Calculated properties

DFT-r2SCAN gives CaBiIn2O6 [R3] an enthalpy of formation of -1.88 eV per atom. r²SCAN+rVV10 predicts that Sr3Ir2Sb4 [C2/m] has a mean imaginary dielectric constant ε₂ due to interband transitions at wavelengths of 800 to 2500 nm of 25. DFT-r2SCAN predicts that Ni5InTe [P4/mmm] has an avg. Bader vol. (Ni) of 12.5 Å^3, an avg. Bader vol. (In) of 14.3 Å^3 and an avg. Bader vol. (Te) of 21.1 Å^3. r²SCAN shifted to the HSE06 gap predicts that Eu6PoO12 [R-3] has a computed absorption edge offset above Eg of 0.15 eV, a photon energy hν at the 10 per micron onset of direct absorption of 2.47 eV, an α at 589 nm (direct transitions only) of 0.00 per μm and an ideal solar cell efficiency for a 0.5 μm thick absorber with direct absorption only of 14.5 %. DFT-r2SCAN predicts that CeRuSi3 [I4mm] has a maximum spin moment within an atomic sphere of 0.70 μB. DFT-r2SCAN predicts that Ag5Al3 [Pmm2] has an optical reflectivity R at 450 nm of 71 %, an optical reflectivity R at 550 nm of 76 %, an optical reflectivity R at 633 nm of 80 % and an optical reflectivity R at 650 nm of 80 %. r²SCAN shifted to the HSE06 gap predicts that Ag2Cr3TaS8 [Pmna] has a RI at 589 nm (along a) of 3.41, a refractive index along the b axis at 589 nm of 3.41 and a refractive index at 589 nm for light polarized along c of 3.49. r²SCAN+U shifted to the HSE06 gap predicts that RaCoPoO6 [C2] has a refractive index at 589 nm at 15° to the c axis of 2.17, an index of refraction at 589 nm along a principal axis tilted 15° from a of 2.34 and a refractive index along the b axis at 589 nm of 2.37. DFT-r2SCAN gives SrPt4B [P6/mmm] a DOS at EF with SOC of 0.44 per eV per atom. As measured, FeF2 (P42/mnm) has a bulk modulus of 103.7 GPa (298 K, from measured elastic constants). r²SCAN+U predicts that FeF2 [C2/m] has a bulk modulus B0 of 53 GPa. r²SCAN+U predicts that Sr2Ca2Bi2Cu3O10 [I4/mmm] has a net spin moment of 0.00 μB per atom. r²SCAN+rVV10 gives Cs2K2OCl2 [I4/mmm] a Cl 3p electron count per atom (filled states) of 5.8 and a DOS-weighted average of E − E_VBM over occupied Cl 3p states of -3.99 eV.